DFT results

Formula	Space group	System	Functional	Result	experimental value
δ′-NbN	-	-	PBEsol	D(E) averaged from about 0.2 eV below to about 0.2 eV above EF 0.206 states/eV per atom; average electron speed at the Fermi level 4.713 10⁵ m/s; isotropic shear modulus μ (Hill approximation) 209.9 GPa; polycrystalline Young's modulus (Hill) 523.1 GPa; elastic modulus C11 617.4 GPa; elastic modulus C12 230.6 GPa	NbN (hexagonal epsilon-NbN, P63/mmc): shear modulus 200.5 GPa (ceramic, 300 K, ultrasonic interferometry); NbN (hexagonal): Young's modulus 480 GPa
2H-TaS2	-	+1.5% axial strain in the [1-100] direction	r²SCAN+D3(BJ)	D(E) averaged from about 0.2 eV below to about 0.2 eV above EF 0.770 states/eV per atom; elastic strain energy 2.438 meV per atom; σ (uniaxial, tension positive) 2.776 GPa	-
cubic ordered Sr0.5Ca0.5Cu	Fm-3m, No. 225	-	optPBE-vdW	D(E) averaged from about 0.2 eV below to about 0.2 eV above EF 0.802 states/eV per atom; average electron speed at the Fermi level 5.283 10⁵ m/s	-
La4AlGa3	Cm	-	r²SCAN	D(E) averaged from about 0.2 eV below to about 0.2 eV above EF 0.780 states/eV per atom	-